Within DFT-PBE, ErBiW2O9 (Pnma) is found to have a volume of 14.0 Å³/atom. As measured, ErBiW2O9 (Pnma) has a volume of 13.79 Å³/atom (293 K, diffraction).